First-principles data

* Nb5MoN6 (P-6m2), -3% biaxial strain in the (0001) plane: DFT (LDA) lattice strain Δd/d0 of the (0001) planes 1.948 %
* Ag3P6V5 (I-43m, cubic): DFT-PBE V/N 18.6 Å³/atom
* AgBaIn2Rh (I4mm, tetragonal): DFT-PBE computed band-gap energy 0.00 eV
* HfVH3 (Cmcm): DFT-PBE V/N 8.7 Å³/atom
* NaLaS2 (R-3m), at 4.5 GPa: PBE+D3(BJ) V/N 22.4 Å³/atom
* ZrO2 (Pca21), +1% biaxial strain in the (001) plane: DFT-PBE V/N 11.8 Å³/atom [observed: unstrained ZrO2 (Pca21): volume = 11.28 Å³/atom (diffraction)]
* Cd3SeTe2 (C222), -4.5% biaxial strain in the (100) plane: DFT (LDA) near-Fermi-level density of states (DOS, window half-width ≈ 0.2 eV) 0.007 states/eV per atom, E_strained − E_unstrained 27.52 meV atom⁻¹, mean biaxial stress (tension positive) -3.417 GPa
* Ba3Sc2O6 (I4/mmm): DFT-PBEsol (remark: doubtful) lattice parameter c 21.17 Å
* marcasite-type iron diselenide (Pnnm, orthorhombic): GW (G0W0@PBE) (remark: doubtful: the k-points may have missed a band edge, or a crossing of bands) computed band-gap energy 0.60 eV [observed: band gap = 0.9 eV]
* InGaTe2, sheet: DFT (LDA) (remark: doubtful) harmonic mean of the directional hole effective masses 0.228 m₀
* W2Mo2SSe7 (P3m1), -1% biaxial strain in the (0001) plane: GFN1-xTB (tight binding) harmonic mean of the directional hole effective masses 1.319 m₀, E_strained − E_unstrained 2.173 meV atom⁻¹, mean biaxial stress (tension positive) -1.868 GPa
* BaO2Sr (R-3m, rhombohedral): DFT-PBEsol near-Fermi-level density of states (DOS, window half-width ≈ 0.2 eV) 0.695 states/eV per atom, average vF 1.842 10⁵ m/s
* CdO4Sn2Zn (Imm2, orthorhombic), at 1.5 GPa: MACE-MPA-0+D3(BJ) (machine-learned potential) V/N 16.0 Å³/atom
* Al2AsP (R3m, rhombohedral): DFT (LDA) elastic stiffness constant C13 44.35 GPa, elastic stiffness constant C33 159.6 GPa, elastic stiffness constant C44 38.80 GPa, Poisson's ratio (Hill) 0.274, Vickers hardness HV from an empirical formula 6.656 GPa, speed of sound (longitudinal, polycrystalline) 6.724 km/s
* defect chalcopyrite cadmium gallium telluride (I-4, tetragonal): DFT-PBE lowest ω_opt(Γ) (< 0 if imaginary) 49.57 cm⁻¹
* LiAgSe (P4/nmm), +1% biaxial strain in the (001) plane: PBE+D3(BJ) V/N 17.6 Å³/atom